| Crystal | Symmetry | Case | Functional | Formation energy from the elements [eV/atom] | measured |
|---|---|---|---|---|---|
| zircon-type lutetium(III) phosphate | I41/amd | - | r2SCAN+rVV10 | -3.3 | formation enthalpy = -1956 kJ/mol, or -3.378 eV/atom (powder, 298.15 K, oxide-melt solution calorimetry) |
| CrMnB3 | Cmcm | no spin | r²SCAN | -0.3 | - |
| Bi3TeS6 | P21/m | - | r2SCAN+rVV10 | -0.3 | - |
| CaZrV2O8 | I-4m2 | - | r2SCAN+rVV10 | -3.1 | - |